According to LDA, 2H-AgInO2 in P63/mmc (-3% biaxial strain in the (0001) plane) has a harmonic mean of the directional hole effective masses of 1.020 m_e, an energy difference ΔE with respect to the unstrained lattice of 17.79 meV/atom and a mean in-plane stress σ_∥ (positive = tensile) of -6.952 GPa.
At the GGA-PBEsol level, K2BaGeO4 in C2 (on the lattice of K2PbGeO4) (remark: without LO-TO splitting) shows a maximum zone-center phonon frequency (no LO-TO splitting) of 701 cm^-1.
At the RPBE+D3 level, ordered In0.5Ga0.5S in Pmn21 shows a ΔE_f of -0.65 eV/atom.
According to MACE-MPA-0 (machine-learned potential), Ti4Ni4GeSi3 in Pm (+6.75% shear strain between [010] and [001]) has an energy difference ΔE with respect to the unstrained lattice of 19.32 meV/atom and a shear component of the stress tensor of 6.773 GPa.
According to r²SCAN, an ultrathin sheet of TiZr2S6 (-1.2% uniaxial strain in its plane, at right angles to a shortest lattice vector) has an electron affinity (EA) of 5.59 eV.
At the HSE level, Ge2BiSbTe5 in R3m (remark: doubtful: the step to a band edge, which was taken from another method's bands, may not hold here) shows a calculated bandgap of 0.36 eV.
In the lab, unstrained HfS2 (1T octahedral layered, P-3m1) shows a band gap of 1.96 eV. At the HSE03 level, HfS2 in P-3m1 (on the lattice of HfSe2) shows a calculated bandgap of 1.92 eV.
Experimentally, KSbO3 (R-3) at ambient pressure has a volume of 15.11 Å³/atom (diffraction). At the GGA-PBEsol level, KSbO3 in Pm-3m (at 2 GPa) shows a volume per atom of 12.4 A^3/atom.